Calculated properties

* ordered Sc0.5In0.5N (P4/mmm), +0.5% [110] uniaxial strain: r²SCAN (remark: without LO-TO splitting) highest zone-center phonon frequency 528 cm-1
* InNaO (P4/mmm): GGA-PBE computed band gap 0.00 eV
* Co2CuIn (P3m1): GGA-PBE density of states within about 0.2 eV of the Fermi level 0.848 states/eV per atom, largest spin moment on one atom 1.808 μB, Drude plasma energy (mean over directions) 5.531 eV, Drude plasma energy (in the basal plane) 5.629 eV, Drude plasma energy (along c) 5.329 eV, resistivity times mean free path, ρλ (mean over directions) 10.64 10⁻¹⁶ Ω m²
* δ-Ni5Ga3, +1% [001] uniaxial strain: r²SCAN volume 11.5 Å³/atom; vs experiment: unstrained Ni5Ga3 (Cmmm): volume = 11.92 Å³/atom (diffraction)
* Sn3Ge4Te7 (C2/m): PET-OMat-S (machine-learned potential) volume 29.5 Å³/atom
* MnSe (R-3m): GGA-PBEsol computed band gap 0.31 eV; vs experiment: MnSe (NaCl type, Fm-3m): band gap = 2.5 eV
* ordered In0.5Ga0.5Se (P4/ncc): GGA-PBEsol (remark: doubtful) density of states within about 0.4 eV of the Fermi level 0.112 states/eV per atom
* BeO (P4_2/mnm), +2% (001) biaxial strain: r²SCAN volume 7.3 Å³/atom; vs experiment: unstrained BeO (P42/mnm): volume = 6.97 Å³/atom (diffraction)
* NaY2FeO6 (R-3), +3% [0001] uniaxial strain: PBEsol+U net magnetic moment 0.30 μB/atom
* SnMn3O7 (P2_1/m): PBE+U net magnetic moment 0.94 μB/atom
* CsCl-type CsI, under 4 GPa: r²SCAN lattice constant a 4.320 Å, density 5.349 g/cm³, mean distance to the nearest neighbour 3.742 Å, shortest distance from Cs to its first shell of neighbours 3.742 Å, longest distance from Cs to its first shell of neighbours 3.742 Å, change in volume -17.88 %; vs experiment: CsI (CsCl type, Pm-3m) at ambient pressure: a = 4.56 Å; CsI (Pm-3m) at ambient pressure: density = 4.53 g/cm³
* In4AsSb3 (R3m): GGA-PBEsol formation energy -0.09 eV/atom